Simulation summary

At the r²SCAN level, Cu3NiPd2O6 in Pmmm shows a volume per atom of 11 Å^3/atom.

At the r2SCAN+D4 level, LuTe3 in Cmcm shows a volume per atom of 29 Å^3/atom.

According to HSE, trigonal molybdenum dioxide in No. 157 has a volume per atom of 14 Å^3/atom. When MoO2 (P21/c) is measured, the volume is 10.83 Å³/atom (diffraction).

According to r2SCAN+rVV10, CdIn3AsSe4 in C2221 has a volume per atom of 28 Å^3/atom.

According to r2SCAN+rVV10, trigonal CdLi₂Te₂ in No. 156 has a volume per atom of 26 Å^3/atom.

According to r2SCAN+rVV10, Y3Au3BiSb3 in R3c has a volume per atom of 24 Å^3/atom.

At the r2SCAN+rVV10 level, tetragonal W₃Ta₂Ge₂Si₈ in No. 129 shows a volume per atom of 14 Å^3/atom.

At the r²SCAN level, orthorhombic Ga₃Pt₂IrNbZr₂Li₃ in No. 44 shows a volume per atom of 15 Å^3/atom.

At the GGA-PBEsol level, tetragonal Nb₂Ge in No. 129 shows a volume per atom of 17 Å^3/atom.

At the HSE level, monoclinic WHf₄O₁₁ in No. 5 shows a volume per atom of 15 Å^3/atom.

According to r²SCAN, Sr5Ga6O14 in P21/c has a volume per atom of 15 Å^3/atom.

According to r2SCAN+rVV10, tetragonal digallium pentatelluride in No. 87 has a volume per atom of 31 Å^3/atom.